First-principles data

Task: estimate the rMS-RPBEl result for WC-type ZrSe.
Answer: volume 20.0 Å³ per atom

Q: What does LDA give for Pt3Se4Te2 [#164] (remark: doubtful: it relaxed to a cell whose proportions differ from the given one's by over 8%)?
A: The volume is 20.8 Å³ per atom.

Task: estimate the GGA-PBEsol result for Sr2Rh [#225].
Answer: volume 31.0 Å³ per atom

Q: What does PET-OMAD-S (machine-learned potential) give for RbCsMgBrCl3 [#107] (+1% (001) biaxial strain)?
A: The volume is 30.9 Å³ per atom.

Task: estimate the GGA-PBEsol result for wurtzite germanium carbide.
Answer: volume 11.9 Å³ per atom

Q: What does r²SCAN give for Pb5SnTe6 [#12] (+2.25% (100) biaxial strain)?
A: The volume is 35.2 Å³ per atom.

Task: estimate the HSE result for FrScO2 [I-42d].
Answer: volume 21.5 Å³ per atom

Task: estimate the r2SCAN+SOC result for W5Ag [Cmmm].
Answer: volume 16.2 Å³ per atom

Q: What does r2SCAN+D4 give for AgGaBr4 [#5]?
A: The volume is 31.8 Å³ per atom.

Task: estimate the MACE-MPA-0 (machine-learned potential) result for ZrHfNi2Ge4 [P4mm].
Answer: volume 16.2 Å³ per atom

Task: estimate the GGA-PBEsol result for In2GaGe3 [#6].
Answer: volume 20.7 Å³ per atom

Q: What does MS2 give for MgSc2C [#166]?
A: The volume is 19.3 Å³ per atom.

Q: What does r²SCAN give for RbLiGa2S4 [#82] (+2% (100) biaxial strain)?
A: The volume is 24.4 Å³ per atom.

Task: estimate the optB86b-vdW result for Pt3Ag [#139].
Answer: volume 15.7 Å³ per atom
Experimentally, Pt3Ag (Pm-3m) has a volume of 14.83 Å³/atom (diffraction).

Q: What does GGA-PBEsol give for Mg2CdHgTe4 [Pm]?
A: The volume is 33.4 Å³ per atom.

Task: estimate the HISS result for RuRh2Zn [#119].
Answer: volume 13.3 Å³ per atom

Task: estimate the WC result for Mg2ScSn [#123].
Answer: volume 21.6 Å³ per atom

Task: estimate the GGA-PBEsol result for La2AgP2O [#12].
Answer: volume 20.4 Å³ per atom

Q: What does MS-B86bl give for TiMoHfC3 [P3m1]?
A: The volume is 13.7 Å³ per atom.

Task: estimate the PET-OMAD-S+D3(BJ) (machine-learned potential) result for I8Br3Cl [#1].
Answer: volume 35.6 Å³ per atom

Q: What does HISS give for CuAgAl2O4 [#82]?
A: The volume is 11.8 Å³ per atom.

Task: estimate the HSE result for BaAg2SiSe4 [#121] (+1.5% (001) biaxial strain).
Answer: volume 26.8 Å³ per atom

Task: estimate the GGA-PBEsol result for CsK3Cl4 [#65].
Answer: volume 33.2 Å³ per atom

Task: estimate the r²SCAN result for alpha-boron [#166] (-1.2% (0001) biaxial strain).
Answer: volume 7.1 Å³ per atom
In the lab, unstrained B (R-3m) shows a volume of 7.32 Å³/atom (diffraction).

Q: What does SG4 give for HgCu4 [#87]?
A: The volume is 13.2 Å³ per atom.

Q: What does GGA-PBEsol give for SrNi2Al [#166]?
A: The volume is 19.2 Å³ per atom.

Q: What does r2SCAN+SOC give for HfW2AlN4 [#156]?
A: The volume is 12.0 Å³ per atom.

Task: estimate the vdW-DF result for TiAuZn2 [F-43m].
Answer: volume 16.3 Å³ per atom

Q: What does HSE give for WRhAl [#151]?
A: The volume is 14.5 Å³ per atom.

Q: What does r²SCAN give for V3B4 [#71] (+2% axial strain in the [100] direction)?
A: The volume is 8.5 Å³ per atom.
Measurements on unstrained V3B4 (Immm) find a volume of 8.52 Å³/atom (diffraction).

Q: What does vdW-DF3-opt1 give for MgZnO2 [#141] (under 7.5 GPa pressure)?
A: The volume is 9.2 Å³ per atom.

Task: estimate the HSE result for Hf2InN [#194] (+1% (11-20) biaxial strain).
Answer: volume 17.0 Å³ per atom